Crystal, Symmetry, Case, experiment, Method, Remark, Result
ordered Rb0.5K0.5Br0.5I0.5, No. 123, -, -, PET-OMAD-S (machine-learned potential), -, formation energy from the elements -1.70 eV/atom
Al2NiRu, No. 123, -, -, PW91, without LO-TO splitting, maximum zone-center phonon frequency (no LO-TO splitting) 378 cm-1
MnBaSb2, No. 139, uniaxially strained by +0.75% along [110], unstrained MnBaSb2 (I4/mmm): volume 31.22 Å³/atom (diffraction), PBE, -, volume 30.8 Å³ per atom
hcp Mg, P63/mmc, +1% biaxial strain in the (0001) plane, "unstrained Mg (hcp, P63/mmc): highest zone-centre phonon 7.23 THz (290 K, Γ3+ mode, from force-constant fit to measured phonon data)", EAM (force field), without LO-TO splitting, maximum zone-center phonon frequency (no LO-TO splitting) 322 cm-1
HfMoO5, Pm, -, -, PBE, -, volume 14.0 Å³ per atom
ordered NaLiS0.5Se0.5, No. 160, -, -, PBEsol, -, length of lattice vector a 4.450 Å; lattice parameter c 21.75 Å; mass density 2.282 g/cm^3; average nearest-neighbour interatomic distance 2.683 Å
Si4C3Ge, No. 38, uniaxially strained by +2.4% along [010], -, r2SCAN, -, density of states N(E) averaged over approximately EF ± 0.2 eV 0.095 states/eV per atom; E(ε) − E(0) 5.906 meV atom⁻¹; axial stress under uniaxial loading (tensile positive) 6.134 GPa
ordered Cd0.75Zn0.25S0.25Se0.75, No. 8, (001)-plane biaxial strain: +3%, -, PET-OMAD-S (machine-learned potential), -, volume 26.4 Å³ per atom
BN, F-43m, -, "band gap 6.0 eV (cubic, uncertainty 0.5 eV, X-ray emission spectra)", HSE06@PBE, -, calculated band gap 5.89 eV
PbFe2SnO6, P4/mmm, -, -, PBE, -, length of lattice vector a 3.860 Å; lattice parameter c 7.716 Å; mass density 7.706 g/cm^3; average nearest-neighbour interatomic distance 2.081 Å
Y3AgS3TeSe, No. 174, -, -, revPBE, -, directional harmonic mean hole mass ⟨1/mh*⟩⁻¹ 0.850 m₀
Nd2ZnVO6, P4/mmm, -, -, HSEsol, -, magnetic moment per atom 0.70 μB per atom